DFT results

1. face-centered tetragonal In: GGA-PBE ρ 6.929 g/cc, mean distance to the closest neighbouring atom 3.353 Å; vs measured: density = 7.31 g/cm³ (face-centred tetragonal, 293 K)
2. alpha′-CoFe: GGA-PBEsol volume 11.0 Å3/atom; vs measured: volume = 11.66 Å³/atom (diffraction)
3. tetragonal Mn6InGaC2 (space group P4/mmm): revPBE density of states within about 0.2 eV of the Fermi energy 0.742 states/eV per atom, electron spin polarization in an energy window around EF -41.40 %, maximum atom-resolved spin moment 2.549 μ_B
4. hexagonal Ca7La (space group P-6m2), (0001) plane strained biaxially by -3%: SevenNet-0 (machine-learned potential) strain energy 8.201 meV per atom, average in-plane normal stress (+ tensile, − compressive) -1.096 GPa
5. FeNi2 (space group I4/mmm): GGA-PBEsol B0 213 GPa
6. orthorhombic Hf3CoNi2P3 (space group Amm2): GGA-PBE volume 14.0 Å3/atom
7. orthorhombic ZrV3N4 (space group Cmmm): PET-OMat-S (machine-learned potential) (remark: not the ground state) lowest q = 0 optical phonon frequency ν_opt (minus sign if imaginary) -174.4 cm⁻¹
8. monoclinic In4AlPAs4 (space group Cm), (010) plane strained biaxially by -1%: HSE06@PBE computed minimum direct band gap 0.892 eV
9. zinc blende HgTe, ε_[001] = +1.6%, uniaxial: GGA-PBEsol lowest q = 0 optical phonon frequency ν_opt (minus sign if imaginary) 108.0 cm⁻¹
10. SnGeSe2, nanosheet: HSE06 hybrid DFT VBM depth below vacuum 5.07 eV
11. orthorhombic Ca3NAs (space group Pnma): PW91 effective mass of electrons 0.33 mₑ
12. Se (space group Pm-3m): DFT-LDA density of states within about 0.2 eV of the Fermi energy 0.485 states/eV per atom, average Fermi velocity 16.32 10⁵ m/s
13. tetragonal Cr4MnFeB4 (space group P4/m), in the Mo4MnFeB4 lattice: GGA-PBEsol density of states within about 0.2 eV of the Fermi energy 0.843 states/eV per atom, electron spin polarization in an energy window around EF 13.93 %, maximum atom-resolved spin moment 1.977 μ_B
14. cubic perovskite RbMnF3 (space group Pm-3m), in the KMnF3 lattice: GGA-PBEsol maximum atom-resolved spin moment 4.077 μ_B
15. 3R-CaSi2 (space group R-3m), -2.4% biaxial strain in the (0001) plane: GGA-PBE lowest q = 0 optical phonon frequency ν_opt (minus sign if imaginary) 169.4 cm⁻¹
16. trigonal HgMgS2 (space group P3m1): PBE+D3(BJ) computed band gap 0.85 eV
17. hexagonal NbWS4 (space group P-6m2): DFT-LDA density of states within about 0.2 eV of the Fermi energy 0.450 states/eV per atom
18. tetragonal LiVBr4 (space group I41md): GGA-PBEsol ρ 4.428 g/cc, mean distance to the closest neighbouring atom 2.500 Å, lattice parameter along the a axis 8.557 Å, unit-cell parameter c 7.734 Å, average nearest-neighbor distance at the 3-coordinate Br site 2.579 Å
19. monoclinic AuSbTe2O8 (space group P2): GGA-PBEsol volume 14.9 Å3/atom
20. tetragonal SrSc2Si2 (space group P4mm): PET-OMAD-S+D3(BJ) (machine-learned potential) lowest q = 0 optical phonon frequency ν_opt (minus sign if imaginary) 79.69 cm⁻¹
21. orthorhombic Pb2BiNbO6 (space group Pmm2): GGA-PBEsol formation energy from the elements -1.71 eV atom⁻¹
22. orthorhombic La2FeRh2Zn (space group Pnma): GGA-PBE volume 20.6 Å3/atom
23. hexagonal Ni6BC2 (space group P-62m): RPBE (remark: doubtful: it includes the strain energy of another functional's geometry) formation energy from the elements 0.20 eV atom⁻¹
24. ZnHgS2 (space group P-4m2), on the lattice of CdHgS2: PBE+D4 computed minimum direct band gap 0.245 eV
25. cubic RhAl2 (space group Fm-3m): r2SCAN meta-GGA (remark: without LO-TO splitting) highest Γ-point phonon frequency 313 cm⁻¹
26. MgSO4 (space group Cmcm): rev-vdW-DF2 direction-averaged hole mass mh (harmonic mean) 2.047 mₑ
27. VFe (space group Cmmm): PET-OMat-S (machine-learned potential) formation energy from the elements -0.10 eV atom⁻¹
28. tetragonal LaSc2S4Cl (space group P4/mmm): PET-MAD-S 1.6 (machine-learned potential) (remark: without LO-TO splitting) highest Γ-point phonon frequency 334 cm⁻¹
29. monoclinic K2FeCoSe4 (space group C2): MACE-MPA-0 (machine-learned potential) B0 19 GPa
30. cubic GaN: GW (G0W0 from PBE) computed band gap 2.74 eV; vs measured: band gap = 3.3 eV (zincblende, direct)
31. ZnAl (space group Cmmm): GGA-PBEsol volume 15.9 Å3/atom
32. half-Heusler HfPtSn: r2SCAN meta-GGA effective mass of electrons 0.75 mₑ